DFT results

PET-OMat-S (machine-learned potential) run on Sc₂NiAl₈ (No. 123), point defect Niᵢ×, 44-atom cell, chemical potentials of the pure elements finished: E_f = -0.60 eV
HSE06+D3(BJ) run on Hg₃As₂Cl₂ (No. 2), point defect P_As, 1 out of 10 finished: calculated widest band gap in the vicinity of the Fermi level = 1.191 eV, calculated HOMO-LUMO gap = 1.191 eV
SevenNet-0 (machine-learned potential) run on Pd₆SiSb₂ (No. 157), point defect As_Sb, 1 out of 12 finished: energy of substitution = 0.12 eV
hybrid DFT (HSE06) run on Mo₅Ag₂ (No. 139), point defect In_Ag, 1 out of 10 (remark: doubtful: the cells may differ in a second way, such as a distortion that only some of them made, so their differences needn't come from the stated change) finished: electronic DOS in a window of about ±0.4 eV centered on the Fermi energy = 0.481 states/eV per atom
rev-vdW-DF2 run on AlGaPbBr6 (R3) finished: G_H = 4.92 GPa, modulus of elasticity (Hill average) = 12.68 GPa, elastic constant C11 = 21.10 GPa, elastic constant C12 = 7.04 GPa, elastic constant C13 = 3.84 GPa, elastic constant C33 = 18.81 GPa
hybrid DFT (HSE06) run on Sn₃Ge₃S₂Te₄ (No. 8) finished: calculated HOMO-LUMO gap = 0.080 eV
DFT (r2SCAN) run on Pb₆S₂Se₃Te (No. 164) finished: cell length a = 4.362 Å, c-axis lattice parameter = 21.37 Å
r²SCAN+SOC run on RhPt2Zn4 (I4/mmm) finished: electronic DOS in a window of about ±0.4 eV centered on the Fermi energy = 0.283 states/eV per atom
DFT-PBEsol run on D03 Fe₃Ge finished: cell volume per atom = 11.3 Å³/atom [lab value: Fe3Ge (P63/mmc): volume 12.21 Å³/atom (diffraction)]
MACE-MPA-0 (machine-learned potential) run on Ru₃Ir₂Co (10-10) surface (No. 164), 6.9 Å thick film finished: E_surf = 2.72 J/m²
PET-MAD-S 1.6 (machine-learned potential) run on CdHg3S2TeSe (Amm2) finished: G_H = 13.39 GPa, modulus of elasticity (Hill average) = 36.72 GPa, highest Γ-point phonon frequency of the simulation cell = 254.3 cm⁻¹, mixing enthalpy with respect to Amm2 CdHg₃S₂Te₂ and Amm2 CdHg₃S₂Se₂ = 11.74 meV per atom, Poisson's ratio (Voigt–Reuss–Hill average) = 0.371, isotropic aggregate V_P = 3.054 km/s
DFT-PBEsol run on CuMn₂InSe₄ (No. 121), point defect Oᵢ×, cell size N_atoms = 32 finished: total spin magnetic moment of the cell = 0.000 Bohr magnetons, maximum spin magnetic moment on a single atom = 4.037 Bohr magnetons
DFT-PBEsol run on TaMo₃Ru₁₀Co₂ (No. 139) finished: E_f = -0.05 eV per atom
SevenNet-0 (machine-learned potential) run on FePt₂Zn (No. 123), point defect Mn_Fe, 1 out of 8 finished: energy of substitution = -0.66 eV
DFT (r2SCAN) run on ordered Sc₀.₂In₀.₆Al₀.₂N (No. 44) finished: calculated minimum direct band gap = 0.933 eV
PBEsol+SOC run on UCuSb₂ (101) surface (No. 129), 3.9 Å thick film finished: E_surf = 1.10 J/m²
SevenNet-0 (machine-learned potential) run on BaPbMgF₆ (No. 63) finished: highest Γ-point phonon frequency of the simulation cell = 487.9 cm⁻¹
DFT (r2SCAN) run on Ag8In (I4/mmm), (100) surface, 13.0 Å film finished: E_surf = 1.01 J/m²
DFT-PBEsol run on CrTiCN (No. 2), point defect V_Ti× (next to 2 C and 4 N), cell size N_atoms = 32 finished: average nearest-neighbor outward relaxation at the defect site = 0.015 Å, maximum atomic displacement in the host lattice = 0.180 Å
AM05 run on RbKSb2S4 (C2) finished: hole conductivity effective mass (directional harmonic mean) = 1.438 m₀
DFT-PBEsol run on CdHgSeTe (R3m), (11-20) surface, 8.9 Å film finished: E_surf = 0.20 J/m²
DFT-PBEsol run on ScZrSe, (101) film, about 10 Å thick (on the ordered crystal's own axes) finished: electronic DOS in a window of about ±0.2 eV centered on the Fermi energy = 1.010 states/eV per atom
hybrid DFT (HSE06) run on pyrochlore iridate Y₂Ir₂O₇, point defect N_O (next to 2 Ir), 1 out of 28 (remark: doubtful: the run may have ended in a false, metastable or unconverged electronic or spin state) finished: energy of substitution = 1.79 eV
WC run on ordered Cu₂Te₀.₅Se₂.₅ (No. 59), point defect As_Se (next to 4 Cu), 1 out of 20 finished: electronic DOS in a window of about ±0.4 eV centered on the Fermi energy = 0.564 states/eV per atom